compound & symmetry & system & functional & average volume per atom [Å^3/atom] & expt. \\
\hline
rhombohedral GaSb$_{2}$Sc & R-3m, no. 166 & - & PET-MAD-S 1.6 (machine-learned potential) & 25 & - \\
cubic titanium(II) chloride & Fm-3m, no. 225 & - & PBEsol & 19 & - \\
monoclinic AsGa$_{3}$InP$_{3}$ & Cm, no. 8 & - & PET-OMat-S (machine-learned potential) & 23 & - \\
NbMoCN & R3m & - & WC & 11 & - \\
orthorhombic hafnium zirconate & P2$_{1}$2$_{1}$2, no. 18 & - & r²SCAN & 12 & - \\
orthorhombic silicon(IV) sulfide & - & under biaxial strain of +0.8% in the (001) plane & PBE+D3(BJ) & 24 & unstrained SiS2 (Ibam): volume = 24.65 Å³/atom (diffraction) \\
cubic Ba$_{2}$O$_{6}$SnTi & Fm-3m, no. 225 & - & PBEsol & 13 & - \\
Cd2TiSnO6 & R3 & - & PET-MAD-S 1.6 (machine-learned potential) & 12 & - \\
orthorhombic CdO$_{4}$SiZn & Pmma, no. 51 & - & MACE-MPA-0+D3(BJ) (machine-learned potential) & 11 & - \\
monoclinic C$_{6}$Ta$_{4}$TiW & C2/m, no. 12 & under biaxial strain of +2.4% in the (100) plane & r²SCAN & 11 & - \\
rhombohedral PbSe$_{2}$Sn & R-3m, no. 166 & - & LDA & 26 & - \\
rhombohedral CoNi$_{4}$Si$_{10}$ & R-3m, no. 166 & -1.5% [0001] uniaxial strain & PBE & 13 & - \\